First-principles data

compound & space group & system & functional & remark & result & measured \\
\hline
Mn$_{4}$Fe$_{3}$Al & No. 71 & (001) surface & RPBE & - & E$_{ads}$ of OH (RPBE) -0.91 eV & - \\
HgCd4S5 & R3m & - & HSE06+D3 & - & computed band gap E$_{g}$ 1.58 eV & - \\
Sc$_{4}$GeSe$_{3}$ & No. 139 & - & r2SCAN+rVV10 & 90% if the elements aren't told apart & fractional area of the dominant set of symmetry-equivalent faces on the Wulff polyhedron 59 % & - \\
Sr$_{3}$Zr$_{2}$O$_{7}$ & No. 68 & - & DFT-HSE06 & - & computed band gap E$_{g}$ 5.47 eV & - \\
V3Se4 & C2/m & - & r2SCAN+rVV10 & - & volume 19.1 Å³/atom & volume 18.24 Å³/atom (diffraction) \\
wurtzite boron phosphide & - & - & a search for surface states (r2SCAN) & - & computed extent of unoccupied surface states into the band gap 0.72 eV; computed extent of occupied surface states into the band gap 0.00 eV; computed energy range of the band gap covered by surface states 0.72 eV & - \\
TiMnBe4 & F-43m & (110) surface & DFT-r2SCAN & - & E$_{surf}$ 2.83 J/m² & - \\
Ba$_{3}$SrRu$_{2}$O$_{9}$ & No. 15 & (110) surface & r2SCAN+rVV10 & perhaps lowered by a distortion & E$_{surf}$ 1.20 J/m² & - \\
Mg2TeO5 & C2/c & (100) surface & the study of adsorption in HSE06+D4 (starting from r2SCAN's structures) & - & adsorption energy of hydrogen from HSE06 with the D4 dispersion correction -0.221 eV & - \\
Sc$_{2}$TiN$_{3}$ & No. 139 & - & DFT-r2SCAN & - & G 184 GPa; Young's modulus E 437 GPa & - \\
CuCd2GaTe4 & I-4 & carriers: electrons & HSE06 with spin-orbit coupling where it matters, at 300 K & - & HSE06 electron DOS mass 0.09 m0 & - \\
Co$_{8}$Ni$_{3}$ & No. 12 & - & DFT-r2SCAN & - & density 9.16 g/cc; energy relative to competing phases 22 meV atom⁻¹; cohesive energy (E$_{coh}$) 4.71 eV per atom; density of states at the Fermi level 0.75 per eV per atom & - \\
Fe3InGe2 & P6/mmm & - & DFT-r2SCAN & - & B$_{0}$ 118 GPa & - \\
CaSO$_{4}$ (calcium sulphate) & No. 180 & - & DFT-r2SCAN & - & G 37 GPa; Young's modulus E 94 GPa & CaSO4 (anhydrite, Cmcm): shear modulus 29.1 GPa (isotropic polycrystal average), Young's modulus 87 GPa \\
Ni$_{3}$V$_{2}$O$_{8}$ (nickel orthovanadate) & No. 64 & - & r2SCAN+U & - & B$_{0}$ 142 GPa & bulk modulus 143 GPa (powder, high-pressure X-ray diffraction to 7.6 GPa) \\
Rh$_{16}$W$_{7}$O$_{42}$(SO$_{6}$) & No. 69 & - & DFT-HSE06 & - & computed band gap E$_{g}$ 1.23 eV & - \\
Heusler MgNi$_{2}$Sb & - & - & DFT-r2SCAN & - & B$_{0}$ 128 GPa & - \\
PtGa$_{15}$Sn$_{8}$O$_{32}$ & No. 1 & - & DFT-r2SCAN & - & G 28 GPa; Young's modulus E 73 GPa & - \\
MgPd$_{5}$Te & No. 123 & - & DFT-r2SCAN & - & enthalpy of formation -0.47 eV per atom & - \\
MgCuZn & No. 74 & (112) surface & DFT-r2SCAN & - & work function φ 4.07 eV & - \\
cubic PbTiO3 & Pm-3m & - & r2SCAN+rVV10 & - & enthalpy of formation -2.58 eV per atom & PbTiO3 (P4mm): formation enthalpy -1195 kJ/mol (298 K) \\
Ba$_{2}$Pd$_{9}$Sb$_{3}$ & No. 15 & - & DFT-PBEsol & - & B$_{0}$ 92 GPa & - \\
antiperovskite Sr3PbO & Pm-3m & (211) surface & RPBE & - & RPBE E$_{ads}$(CO, molecular) -0.52 eV & - \\
Nb4AlC3 & P63/mmc & (10-10) surface & DFT-PBEsol & - & E$_{surf}$ 2.32 J/m² & - \\
NdCoH$_{6}$ & No. 166 & - & r2SCAN+rVV10 & - & enthalpy of formation -0.44 eV per atom & - \\
LiLaAuGe$_{2}$ & No. 119 & (103) surface & DFT-r2SCAN & - & NH$_{3}$ adsorption energy ΔE$_{ads}$ in the molecular state from r2SCAN -0.94 eV & - \\
Bi$_{2}$Te$_{2}$S & No. 62 & (100) surface & r2SCAN+rVV10 & - & electron affinity χ from a semilocal functional 4.35 eV; ionisation energy I at the semilocal level 5.11 eV & - \\
δ-AuSn & No. 194 & (11$\bar{2}$2) surface & RPBE & - & E$_{surf}$ 0.42 J/m² & - \\
wurtz-stannite Ag$_{2}$CdGeS$_{4}$ & - & - & DFT-HSE06 & - & computed direct gap E$_{g}$^dir 1.79 eV & Ag2CdGeS4 (orthorhombic, Pna2_1, Pna21): band gap 2.32 eV \\
Zr$_{3}$Ga$_{2}$ & No. 127 & (101) surface & DFT-r2SCAN & - & work function φ 3.69 eV & - \\
NaPO2NH & R-3 & face: (0 0 1) & a learned potential, on slabs that it relaxed and DFT didn't & - & weighted surface energy ⟨γ⟩ from the Wulff construction (slabs optimised with an ML potential, not with DFT) 0.46 J/m²; Wulff area fraction of the main facet family from slabs relaxed with a machine-learning potential but not with DFT 50 %; flatness of the Wulff polyhedron based on surface slabs relaxed only with a machine-learned force field 1; elongation of the equilibrium crystal shape from slabs relaxed with a machine-learned potential rather than DFT 1.27; sphericity of the equilibrium crystal shape from slabs relaxed with a machine-learning potential rather than DFT 0.91; relative area of the {001} form in the equilibrium morphology (slabs optimised with a machine-learning force field, not by DFT) 0.00 % & - \\
GdHfB4 & P6/mmm & - & DFT-r2SCAN & - & volume 11.1 Å³/atom & - \\